Computed values

Compound  Symmetry  observed  Functional  Atomic volume [Å³ per atom]
Heusler Co₂TiSn  No. 225  volume 13.96 Å³/atom (diffraction)  r2SCAN+rVV10  13.8
rutile germanium dioxide  No. 136  volume 9.20 Å³/atom (diffraction)  HSE06+D3  9.1
magnesium bromide (MgBr₂)  No. 164  -  GGA-PBE  31.6
fluorite-type AuIn₂  -  volume 22.91 Å³/atom (diffraction)  vdW-DF-cx  23.6
alpha-diplatinum silicide  -  volume 15.49 Å³/atom (diffraction)  GGA-PBE  15.8
YAP (yttrium orthoaluminate)  -  YAlO3 (P63/mmc): volume 12.34 Å³/atom (diffraction)  HSE06+D3  9.9
spinel FeV₂O₄  -  volume 10.79 Å³/atom (diffraction)  rev-vdW-DF2  10.4
LiBO2  P21/c  volume 9.26 Å³/atom (diffraction)  HSE  9.6
Li₂WO₃(TeO₃)  No. 14  volume 12.21 Å³/atom (293 K, diffraction)  PBE0  12.3
mercury chromium sulfide (HgCr₂S₄)  No. 227  -  revPBE  20.2
AlB2-type NbB2  P6/mmm  -  MACE-MPA-0 (a learned potential that was trained on PBE), at its own relaxed structure and not DFT's  9.5
Ni2ZrAl  Fm-3m  -  revTPSS  13.9
YbVO4  I41/amd  volume 12.87 Å³/atom (diffraction)  rVV10  13.3
KAg2PS4  I-42m  volume 22.56 Å³/atom (diffraction)  r2SCANh  22.7
monoclinic boron sulfide  No. 14  volume 20.04 Å³/atom (diffraction)  GGA-PBEsol  20.7
D024 HfPd₃  No. 194  volume 15.57 Å³/atom (diffraction)  vdW-DF3-opt2  15.7
PrScO3  Pnma  volume 13.01 Å³/atom (298 K, diffraction)  HSE  13.1
cesium mercury selenide (Cs₂HgSe₂)  No. 55  volume 39.83 Å³/atom (100 K, diffraction)  revTPSS  42.2
pyrite-type nickel disulfide  -  volume 15.32 Å³/atom (295 K, diffraction)  optB86b-vdW  14.7
Fe2P-type Pt₂Ge  -  -  AM05  15.1
intermetallic Sc₅Sn₃  No. 193  volume 22.85 Å³/atom (diffraction)  r2SCAN0  23.2
barium zirconium sulfide (Ba₂ZrS₄)  No. 139  -  GGA-PBEsol  27.0
lanthanum lutetium selenide (La₃LuSe₆)  No. 58  volume 26.68 Å³/atom (193 K, diffraction)  r2SCAN0  27.3
A15 Ti₃Au  -  volume 16.54 Å³/atom (diffraction)  LAK  17.0
zinc-blende CdTe  F-43m  volume 34.01 Å³/atom (diffraction)  GGA-PBE  36.2
MgCu2-type ZrV₂  -  volume 17.23 Å³/atom (diffraction)  LDA  15.4
NaCl-type strontium sulfide  -  volume 27.14 Å³/atom (diffraction)  B3LYP  28.5
KZn4(BO3)3  P2/c  volume 12.70 Å³/atom (diffraction)  r2SCAN+rVV10  12.3
defect stannite HgIn₂Te₄  -  HgIn2Te4 (I-4): volume 33.81 Å³/atom (diffraction)  rVV10  36.6
Pb₇O₄(BO₃)Br₃  No. 15  volume 21.17 Å³/atom (293 K, diffraction)  vdW-DF2  24.3
intermetallic Ce₃Al  No. 194  volume 29.27 Å³/atom (diffraction)  PBE0  30.2
ZnAl2O4 spinel  Fd-3m  volume 9.44 Å³/atom (diffraction)  revTPSS  9.6